Q: What does Vashishta (force field) give for moganite (O2Si) (ε = +2% along [001], all other strain components zero)?
A: The strain-induced change in total energy is 0.962 meV/atom and the σ (uniaxial, tension positive) is 1.182 GPa.

Task: estimate the PET-MAD-S 1.6 (machine-learned potential) result for AlCNbTi (P-3m1, #164) (+0.75% (0001) biaxial strain).
Answer: strain-induced change in total energy 1.470 meV/atom and average of the two in-plane principal stresses (tension taken as positive) 2.189 GPa

Task: estimate the PBE result for Ge8Pd5Pt3 (Pm, #6) (+1% (100) biaxial strain).
Answer: density of states within about 0.4 eV of the Fermi energy 0.322 states/eV per atom, strain-induced change in total energy 1.576 meV/atom and average of the two in-plane principal stresses (tension taken as positive) 1.539 GPa

Task: estimate the rigid-ion Morse (force field) result for Ca2ZrTiO6 (P4/mmm) (on the lattice of Sr2ZrTiO6).
Answer: bulk modulus 148 GPa

Q: What does PBEsol give for LaCo2As2 (I4/mmm)?
A: The net spin moment is 0.33 Bohr magnetons per atom.
In the lab, LaCo2As2 (I4/mmm) shows a net moment of 0.176 μB/atom (with 1.98 Co atoms per formula unit, at 10 K, from the magnetisation in a field, on a polycrystal).

Q: What does MACE-MPA-0 (machine-learned potential) give for SnHfSi2O8 (P2/m) (Pm order with 67% unlike pairs)?
A: The mean atomic volume is 10.2 A^3/atom.

Task: estimate the GW (G₀W₀@PBE) result for galena (PbS) (Fm-3m, #225).
Answer: computed band-gap energy 0.60 eV
Measurements on PbS (Fm-3m) find a band gap of 0.41 eV (cubic, 298 K).

Q: What does rSCAN give for Au2Mn (I4/mmm, #139)?
A: The density of states within about 0.2 eV of the Fermi energy is 0.274 states/eV per atom, the average Fermi velocity is 9.389 10⁵ m/s, the spin polarisation in the vicinity of the Fermi level is -1.28 % and the largest atomic spin magnetic moment is 3.939 μ_B.
Experimentally, it has an ordered moment of 3 μB (CaC2 type, for Mn).